Simulation summary

At the r2SCAN+D3(BJ) level, BaSr2O3 (P-3m1) shows a volume of 18.3 Å³ per atom. At the HSE06 level, MgBiO3 (R-3) (+2% (10-10) biaxial strain) shows a lattice constant c of 15.26 Å, a density of 6.832 g/cm³, a mean distance to the nearest neighbour of 2.086 Å, a shortest distance from Bi to its first shell of neighbours of 2.118 Å, a longest distance from Bi to its first shell of neighbours of 2.375 Å and a strain normal to the (10-10) plane of -1.330 %. At the HSE03 level, Ta3Mn (Cmmm) (constrained to the W3Mn lattice) shows a computed band gap of 0.00 eV. At the TM level, WRu2Ag (Cmcm) (remark: doubtful: it includes the strain energy of another functional's geometry) shows a formation energy of 0.35 eV per atom. According to r²SCAN, NaLi2H3I2ClBr3 (P1) (remark: doubtful) has a hole mass (harmonic mean over directions) of 3.141 m_e. At the SevenNet-l3i5 (machine-learned potential) level, ZnVGe (P4/nmm) shows a lowest optical phonon at the zone centre (negative if imaginary) of 78.18 cm⁻¹. According to r²SCAN, Na2SiN2 (C2/m) has a mean distance from the Si site to its 2 nearest neighbours of 1.600 Å. According to r²SCAN, La2RuSe (P4/mmm) has a formation energy of -1.10 eV per atom. According to HSE06, CsNaLiTaS4 (I-4) has a computed band gap of 3.55 eV. At the rSCAN level, V2Tl (I4/mmm) shows a formation energy of 0.24 eV per atom. According to r2SCAN+D3(BJ)-ATM, LiLa2AuO2Se2 (P-4m2) has a lowest optical phonon at the zone centre (negative if imaginary) of 22.98 cm⁻¹, a mean electronic relative permittivity of 6.864 and a long-wavelength refractive index (mean over directions) of 2.620. At the r²SCAN level, KNa4CuO2Se (P4/mmm) (+3% [001] uniaxial strain, lateral dimensions fixed) (remark: without LO-TO splitting) shows a highest zone-center phonon of 627 cm⁻¹. At the r²SCAN level, MgZn3SeS2Te (Amm2) shows a mean electronic relative permittivity of 5.755 and a long-wavelength refractive index (mean over directions) of 2.399. According to PET-MAD-S 1.6 (machine-learned potential), CsRb2AuF4 (Imm2) has a formation energy of -2.25 eV per atom. According to r²SCAN, BaB2GeO6 (R-3) has a static dielectric constant of 9.7. At the r²SCAN level, In3Ga2AlP6 (Pmm2) shows a volume of 22.9 Å³ per atom. At the rev-vdW-DF2 level, In3PAsSb (C222) (remark: doubtful: it includes the strain energy of another functional's geometry) shows a formation energy of -0.12 eV per atom. At the r2SCAN-L level, Ba6S5Te (C2/m) shows a computed smallest direct gap of 2.358 eV. As measured, SrRuO3 (Pnma) has an ordered moment of 1.4 μB (for Ru, neutron powder diffraction). According to TASK, tetragonal SRO (I4/mcm) has a density of states within about 0.2 eV of the Fermi level of 0.272 states/eV per atom, a spin polarisation near the Fermi level of -71.58 % and a largest spin moment on one atom of 1.516 μB. According to TASK, MgCdHg3S5 (R3m) has a hole mass (harmonic mean over directions) of 0.338 m_e. At the HSE06 level, BaSr4N2O2 (C2/m) shows a computed smallest direct gap of 1.411 eV. At the HSE06+BSE level, RbK2NaBr4 (P2/m) (+1.5% biaxial strain in the (001) plane) shows a refractive index at 589 nm with excitons of 1.825. Experimentally, LaIr3B2 (P6/mmm) has a band gap of 0 eV (a metal, no gap). According to HSE06, LaIr3B2 (P6/mmm) (remark: doubtful: it relaxed to a cell whose proportions differ from the given one's by over 8%) has a computed band gap of 0.00 eV. According to PBEsol, K2CaTiS4 (P2/m) has an electron effective mass of 0.63 electron masses. At the LDA level, Sc2ZrSe4 (Cmmm) shows a density of states within about 0.2 eV of the Fermi level of 0.504 states/eV per atom. According to DD-RSH-CAM+SOC, Ca2Zn3CdSe4Te2 (P1) has a computed smallest direct gap of 2.275 eV. According to r²SCAN, Sn3GeSi (R3m) (+1.8% shear deformation between [1-100] and [0001]) has a mean distance to the nearest neighbour of 2.603 Å, a shortest distance from Si to its first shell of neighbours of 2.405 Å and a longest distance from Si to its first shell of neighbours of 2.658 Å. At the r²SCAN level, CaPtN (P4_2/mmc) (+4.5% equibiaxial strain in (110), other strain components zero) shows a lowest optical phonon at the zone centre (negative if imaginary) of 46.61 cm⁻¹. As measured, Ni3In (Pm-3m) has a = 3.75 Å (powder). According to r²SCAN, Cu3Au-type Ni3In has a lattice constant a of 3.699 Å, a density of 9.546 g/cm³ and a mean distance to the nearest neighbour of 2.615 Å. As measured, unstrained NiSi (Pnma) has a band gap of 0 eV (a metal, no gap). According to LDA, MnP-type nickel monosilicide (Pnma) (-3% [001] uniaxial strain) has a computed band gap of 0.00 eV. According to r²SCAN, IrAl4 (R-3m) has a density of 6.528 g/cm³, a mean distance to the nearest neighbour of 2.673 Å, a lattice constant a of 2.852 Å, a lattice constant c of 32.52 Å and a mean distance from the Ir site to its 6 nearest neighbours of 2.575 Å. According to PET-OMat-S (machine-learned potential), TiPtRu2 (P4/mmm) has a shear modulus (Hill average) of 122.1 GPa, a Young's modulus (Hill average) of 312.8 GPa, an elastic constant C11 of 349.2 GPa, an elastic constant C12 of 180.6 GPa, an elastic constant C13 of 183.6 GPa and an elastic constant C33 of 344.3 GPa.